Computed values

| compound | symmetry | functional | volume [Å³ per atom] | measured |
|---|---|---|---|---|
| Cu | Fm-3m | r2SCAN+D3 | 11 | volume 11.81 Å³/atom (diffraction) |
| tetragonal TiCu₂Rb₂S₄ | P4₂/mcm | BLYP | 25 | volume 22.95 Å³/atom (153 K, diffraction) |